Computed values

Crystal  Case  Theory  Calculated direct band gap [eV]  experiment
low quartz (SiO$_2$)  (0001) plane strained biaxially by +1%  DD-PBE0  10.65  unstrained SiO2 (P42/mnm): optical gap = 8.75 eV (single crystal, 290 K, optical absorption threshold)